Simulation summary

Al1 In1 N2 O2 Zn2 [Pc]
functional: r²SCAN
hole eff. mass (directional harmonic avg.): 0.622 m_e
median photon energy of the optical transitions: 7.522 eV
ΔE_mix vs. Pca21 ZnAlNO and Pca21 ZnInNO: 32.34 meV per atom

I1 Na1 O6 Pb2 [P2₁/c], N_O (site 3 of 3), 1 in every 24 substituted
functional: SevenNet-0 (machine-learned potential)
substitution energy: 4.38 eV

F6 In1 Zn1 [R3̄], (112̄0) face, d_slab = 13.2 Å
functional: GGA-PBEsol
work function φ: 9.93 eV

Mg3TaPd4 [P4/mmm], (110) surface, 4.1 Å film
functional: HSE
remark: doubtful: it includes the strain energy of another functional's geometry
surface formation energy: 1.46 J m⁻²

Cu1 Nb1 Ru1 [I4mm], (110) face, d_slab = 4.6 Å
functional: BEEF-vdW
remark: doubtful: it includes the strain energy of another functional's geometry
surface formation energy: 1.98 J m⁻²

Cu4 Pt3 [I4/mmm], (100) face, d_slab = 6.8 Å
functional: HSE
work function φ: 4.63 eV

Ga3 Pd1 Sc4 [Pmm2], Ta_Sc (next to 7 Ga), 1 in every 16 substituted
functional: GGA-PBEsol
substitution energy: 1.27 eV

GdPt2Si2 [P4/nmm]
functional: HSEsol
mean density of states in a window of roughly ±0.2 eV centred on E_F: 0.378 states/eV per atom
spin polarization around the Fermi energy: 2.74 %
largest on-site spin moment: 7.128 μ_B

NbMo3S4Se4 [P-6m2], neutral S-on-Se antisite (next to 3 Mo), 36-atom cell
functional: HISS
mean density of states in a window of roughly ±0.4 eV centred on E_F: 0.167 states/eV per atom

Co1 Fe4 Ni2 Pd1 [I4mm], (100) face, d_slab = 3.6 Å
functional: r²SCAN
surface formation energy: 2.25 J m⁻²

Sr2N2Cl [C2/c], (010) surface, 8.1 Å film
functional: HSE
IP: 1.98 eV

NbVS5 [P21/m]
functional: r²SCAN
mean density of states in a window of roughly ±0.4 eV centred on E_F: 0.377 states/eV per atom

LaY5Sb6 [C2/m], (010) surface, 6.5 Å film
functional: GGA-PBEsol
surface formation energy: 1.24 J m⁻²

calcium tungstate (CaWO₄) [C2/c], Zn_W, 1 in every 4 substituted
functional: HSE
substitution energy: 11.21 eV

YMoN3 [P21/m], (110) surface, 6.0 Å film
functional: HISS+SOC
computed min. direct gap: 3.191 eV

YNi3AlB [P6/mmm], neutral Ni-on-B antisite, 36-atom cell, from the pure elements
functional: HSE
remark: doubtful: it includes the strain energy of another functional's geometry
energy of formation: 2.26 eV

Ba2 Cd1 [I4/mmm], Sn_Cd, 1 in every 9 substituted
functional: HSE
substitution energy: -0.98 eV

Ag3Zn4Al4 [P-1]
functional: GGA-PBEsol
mean density of states in a window of roughly ±0.4 eV centred on E_F: 0.305 states/eV per atom

cubic scandium oxide, Sr_Sc (site 1 of 2), 1 in every 16 substituted
functional: r²SCAN
lattice parameter along the a axis: 9.925 Å
mean distance between the dopant and its 6 nearest neighbours: 2.406 Å
per-atom volume change ΔV/V_0: 2.735 %

beryllium oxide (BeO) [P6₃/m], neutral V_O, in the beryllium-rich limit, using a cell of 36 atoms
functional: r²SCAN
energy of formation: 1.87 eV

Mg2 P4 Si1 Sn1 [I4̄]
functional: LC-ωPBE
computed widest band gap in the vicinity of the Fermi level: 6.619 eV
computed E_gap (HOMO-LUMO): 6.619 eV

In5 Ti2 [P4/mbm]
functional: GGA-PBEsol
lattice parameter along the a axis: 9.933 Å
unit-cell edge length c: 2.966 Å
lab value: a = 10.004, c = 2.998 Å (single crystal, X-ray diffraction)

F6 Re1 Sr1 [Fm3̄m]
functional: GGA-PBEsol
enthalpy of formation: -2.76 eV/atom

Cu2 S2 Si1 Te2 Zn1 [Fmm2]
functional: SevenNet-0 (machine-learned potential)
enthalpy of formation: -0.34 eV/atom

Au2 Pd5 Te1 [I4/mmm], (100) face, d_slab = 6.1 Å
functional: GGA-PBEsol
work function φ: 5.04 eV

S1 Se1 Te1 Zn3 [Pm], neutral V_S (site 2 of 2), 24-atom cell, μ_i = μ_i(pure element)
functional: AM05
remark: doubtful: it includes the strain energy of another functional's geometry
energy of formation: 3.62 eV

S5 Se3 Sn3 Ti1 [Pm], Sc_Ti, 1 in every 4 substituted
functional: r2SCAN+D3(BJ)
lattice parameter along the a axis: 6.433 Å
cell length b: 3.685 Å
unit-cell edge length c: 11.79 Å
mean distance between the dopant and its 6 nearest neighbours: 2.618 Å
per-atom volume change ΔV/V_0: -0.652 %

Ag1 Al1 Hg2 S4 [I4̄2m]
functional: LDA
remark: doubtful: it includes the strain energy of another functional's geometry
enthalpy of formation: -0.55 eV/atom

Fe1 O6 Ra2 Ta1 [Fm3̄m], N_O, 1 in every 24 substituted
functional: CAM-B3LYP
remark: not the ground state
computed widest band gap in the vicinity of the Fermi level: 5.050 eV
computed E_gap (HOMO-LUMO): 5.050 eV
net spin magnetisation per cell: 19 μ_B
largest on-site spin moment: 4.229 μ_B

Ca2 Sr5 [C2/m], Ba_Ca, 1 in every 8 substituted
functional: HSE
substitution energy: 0.03 eV

4Hb-tantalum disulfide, Au_Ta (site 1 of 2), 1 in every 12 substituted
functional: r2SCAN+D3(BJ)
lattice parameter along the a axis: 3.361 Å
unit-cell edge length c: 23.79 Å
mean distance between the dopant and its 6 nearest neighbours: 2.582 Å
per-atom volume change ΔV/V_0: 1.621 %

Fe1 Ge3 Mn2 [Cmmm], neutral V_Ge (site 1 of 2), 36 atoms/cell
functional: LDA
remark: doubtful
net spin magnetisation per cell: 36.69 μ_B